Computed values

With r2SCAN, we obtain for Ca3AuN [Pm-3m] (-1.2% uniaxial strain along [001]) (remark: without LO-TO splitting) a highest phonon wavenumber at q = 0 (without LO–TO splitting) of 364 cm-1.

Calculations on zinc-blende HgTe with r2SCAN (remark: without LO-TO splitting) yield a highest phonon wavenumber at q = 0 (without LO–TO splitting) of 100 cm-1. In the lab, HgTe (zinc blende, F-43m) shows a highest zone-centre phonon of 116 cm⁻¹ (film, 1.5 K, resonant Raman scattering).

Calculations on Al3GaN3As [#156] (ε_biax = -2.4% in the (0001) plane, all other strains zero) with PBEsol (remark: without LO-TO splitting) yield a highest phonon wavenumber at q = 0 (without LO–TO splitting) of 733 cm-1.

Calculations on the cadmium magnesium sulfide Cd6MgS7 [#160] with r2SCAN (remark: without LO-TO splitting) yield a highest phonon wavenumber at q = 0 (without LO–TO splitting) of 376 cm-1.

Calculations on AgCNS [#58] ((001) plane strained biaxially by +0.75%) with PBEsol (remark: without LO-TO splitting) yield a highest phonon wavenumber at q = 0 (without LO–TO splitting) of 2146 cm-1. In the lab, unstrained AgCNS (C2/c) shows a highest zone-centre phonon of 2150 cm⁻¹ (powder, Raman).

With SevenNet-0 (machine-learned potential), we obtain for the lithium zinc nitride Li4ZnN2 [#166] (remark: without LO-TO splitting) a highest phonon wavenumber at q = 0 (without LO–TO splitting) of 676 cm-1.

Calculations on Ba2PdSe [R-3m] with r2SCAN (remark: without LO-TO splitting) yield a highest phonon wavenumber at q = 0 (without LO–TO splitting) of 120 cm-1.

Calculations on BaMg4Ga2Sn intermetallic [#123] with HSE06 (remark: without LO-TO splitting) yield a highest phonon wavenumber at q = 0 (without LO–TO splitting) of 248 cm-1.